{"compound": "Te2SO7", "space_group": "Pmn21", "method": "DFT-r2SCAN", "volume [Å³ per atom]": 15.6, "experiment": "volume 14.33 Å³/atom (diffraction)"}
{"compound": "Rb2TaSbO6", "space_group": "P-6m2", "method": "DFT-r2SCAN", "volume [Å³ per atom]": 14.7}
{"compound": "Nb", "space_group": "P6/mmm", "method": "DFT-PBE", "volume [Å³ per atom]": 18.7, "experiment": "Nb (Im-3m): volume 17.98 Å³/atom (diffraction)"}
{"compound": "TaOsGe", "space_group": "Pnma", "method": "DFT-PBE", "volume [Å³ per atom]": 15.8}
{"compound": "ThRh4B4", "space_group": "P42/nmc", "method": "DFT-r2SCAN", "volume [Å³ per atom]": 12.1}
{"compound": "Mn5Nb2O12", "space_group": "R-3", "method": "DFT-r2SCAN", "volume [Å³ per atom]": 10.9}
{"compound": "Cs5Ru2O9", "space_group": "C2221", "method": "DFT-r2SCAN", "volume [Å³ per atom]": 25.0}
{"compound": "LaAcBiI5", "space_group": "C2/m", "method": "r²SCAN+D4", "volume [Å³ per atom]": 40.7}
{"compound": "CsAuSe2", "space_group": "P4/mbm", "method": "DFT-HSE06", "volume [Å³ per atom]": 33.5}
{"compound": "ThMn2SiC", "space_group": "Cmcm", "method": "DFT-r2SCAN", "volume [Å³ per atom]": 15.7}
{"compound": "KNi2TeS", "space_group": "I4mm", "method": "DFT-r2SCAN", "volume [Å³ per atom]": 20.8}
{"compound": "AgAuS", "space_group": "Fddd", "method": "r²SCAN+rVV10", "volume [Å³ per atom]": 20.5}
{"compound": "Mg5Ag", "space_group": "R-3m", "method": "DFT-r2SCAN", "volume [Å³ per atom]": 21.4}
{"compound": "CeCdF6", "space_group": "P42/m", "method": "r²SCAN+rVV10", "volume [Å³ per atom]": 13.5}
{"compound": "Ca3AlAs3", "space_group": "Pnma", "method": "DFT-r2SCAN", "volume [Å³ per atom]": 24.6}
{"compound": "SrLuAgTe3", "space_group": "Cmcm", "method": "DFT-PBEsol", "volume [Å³ per atom]": 28.9}
{"compound": "KMn4AsS3", "space_group": "P4/mmm", "method": "DFT-r2SCAN", "volume [Å³ per atom]": 25.0}
{"compound": "Ta4VGeC4", "space_group": "P3m1", "method": "DFT-r2SCAN", "volume [Å³ per atom]": 11.9}
{"compound": "TlAuF4", "space_group": "P4/m", "method": "DFT-r2SCAN", "volume [Å³ per atom]": 19.8}
{"compound": "double perovskite Cs2NaYF6", "method": "r²SCAN+rVV10", "volume [Å³ per atom]": 17.9}
{"compound": "Zr6Rh2Pd", "space_group": "I4/mcm", "method": "DFT-r2SCAN", "volume [Å³ per atom]": 19.9}
{"compound": "Au2O(BO3)", "space_group": "C2/m", "method": "r²SCAN+rVV10", "volume [Å³ per atom]": 16.6}
{"compound": "CsTl4F5", "space_group": "P-1", "method": "r²SCAN+rVV10", "volume [Å³ per atom]": 22.0}
{"compound": "MnV2O5", "space_group": "Cmcm", "method": "DFT-PBE", "volume [Å³ per atom]": 13.3}